Simulation summary

When h-boron nitride [P6₃/mmc] (+1.6% uniaxial strain along [1-100]) is calculated with DFT-LDA, the calculated VBM–CBM gap is 3.30 eV. Experimentally, unstrained BN (hexagonal (h-BN), P63/mmc) has a band gap of 5.8 eV (reflection). When ordered W₀.₅Mo₀.₅N [P3̄m1] (+2% biaxial strain in the (11-20) plane) is calculated with r2SCAN meta-GGA, the volume per atom is 10.3 A^3/atom. We ran GGA-PBE on Ba3SnTi2O9 [P4/mmm] (+0.8% uniaxial strain along [001]) and found that its hole effective mass mh* harmonically averaged over directions is 1.276 mₑ, its strain energy per atom is 0.532 meV/atom and its stress along the uniaxial loading direction (positive for tension) is 1.692 GPa. We ran PBE+U on Au₂NiF₅ [Cmcm] and found that its volume per atom is 14.5 A^3/atom. We ran PET-OMat-S (machine-learned potential) on CuCo2S4 [Fd-3m] (-0.8% biaxial strain in the (001) plane) and found that its volume per atom is 15.1 A^3/atom. Measurements on unstrained CuCo2S4 (Fd-3m) find a volume of 15.14 Å³/atom (diffraction). When In₅Al₂N₇ [R3̄m] is calculated with PET-MAD-S 1.6 (machine-learned potential), the c44 is 108.4 GPa, the Voigt-Reuss-Hill Poisson ratio ν_VRH is 0.270, the speed of sound (longitudinal, polycrystalline) is 6.812 km/s, the transverse elastic wave velocity in the polycrystal is 3.823 km/s and the θD^el is 563.6 K. When dimolybdenum nitride [I4₁/amd] (+3.6% biaxial strain in the (001) plane) is calculated with PET-OMAD-S (machine-learned potential), the volume per atom is 12.3 A^3/atom. As measured, unstrained Mo2N (I41/amd) has a volume of 11.76 Å³/atom (diffraction). When Mg₂CaHgO₄ [R3m] (at 5 GPa) is calculated with PBE+D3(BJ), the me* is 0.38 mₑ. When ordered Mg₀.₅Zn₀.₅O [P3m1] (+1.2% uniaxial strain along [0001]) is calculated with GW (G₀W₀@PBE), the calculated Eg (direct) is 3.375 eV. In experiments on Mg0.5Zn0.5O (alloy, P63mc), the band gap is 4.5 eV (film). When alpha-diiron trioxide [R3̄c] (spins alternating (10-10) planes) is calculated with HSE06 hybrid DFT, the net magnetization is 0.00 μB per atom. Measurements on Fe2O3 (α (hematite), R-3c) find a saturation moment per atom of 0.002 μB (in a saturating field, along perpendicular to [111], weak ferromagnetic moment of canted antiferromagnet). When ordered Sn₁.₅Si₁.₅N₄ [Pm] is calculated with PET-OMat-S (machine-learned potential), the softest optical mode frequency at q = 0 (negative if unstable) is 78.93 cm^-1. When In₄Ga₂Sb₃As₃ [Cm] is calculated with PBE+D3(BJ) (remark: doubtful: it includes the strain energy of another functional's geometry), the formation energy is -0.11 eV atom⁻¹. We ran DFT-LDA on pyrite-type iron ditelluride and found that its formation energy is -0.11 eV atom⁻¹. In experiments on FeTe2 (Pnnm), the formation enthalpy is -17.2 kcal/mol (298 K). We ran PET-OMAD-S (machine-learned potential) on W₂AlN₃ [P3m1] and found that its softest optical mode frequency at q = 0 (negative if unstable) is 32.29 cm^-1. We ran PBE+D3 on NaH₄GaO₄ [P2/m] and found that its volume per atom is 9.2 A^3/atom. We ran GGA-PBEsol on FePdNi₂ [R3m] and found that its density of electronic states g(E) within roughly 0.2 eV on either side of the Fermi level is 1.206 states/eV per atom, its average vF is 2.648 10⁵ m/s, its spin polarization near EF is -67.72 % and its highest spin moment of any atom is 2.691 Bohr magnetons. When HfSi₅C₆ [P3m1] is calculated with GFN1-xTB (tight binding), the hole effective mass mh* harmonically averaged over directions is 1.946 mₑ, the G_Hill is 43.17 GPa, the isotropic Young's modulus in the Voigt–Reuss–Hill (VRH) scheme is 119.7 GPa, the c11 is 342.6 GPa and the c12 is 108.8 GPa. When Ba₂SI₂ [Ibam] is calculated with HSE06@PBE, the calculated Eg (direct) is 3.695 eV. We ran GGA-PBEsol on CGeSi [P3m1] and found that its volume per atom is 14.0 A^3/atom. We ran PET-OMat-S (machine-learned potential) on SrCaCu₂Sb₂ [P3̄m1] (+1% uniaxial strain along [0001]) and found that its volume per atom is 25.1 A^3/atom. We ran GGA-PBEsol on rock-salt tin monocarbide and found that its c44 is 119.7 GPa, its Voigt-Reuss-Hill Poisson ratio ν_VRH is 0.210, its speed of sound (longitudinal, polycrystalline) is 5.953 km/s, its transverse elastic wave velocity in the polycrystal is 3.608 km/s and its θD^el is 500.3 K. When ordered Ge₁.₅Sn₁.₅N₄ [P6̄] (at 10 GPa) is calculated with GGA-PBE, the volume per atom is 13.4 A^3/atom. When AgBiPCl [Pmn21] (+1.5% uniaxial strain along [100]) is calculated with SevenNet-l3i5+D3(BJ) (machine-learned potential), the strain energy per atom is 0.630 meV/atom and the stress along the uniaxial loading direction (positive for tension) is 0.592 GPa. We ran r2SCAN+rVV10 on Sc₂MgHfO₆ [R3̄] (at 3 GPa) (remark: doubtful) and found that its me* is 1.41 mₑ.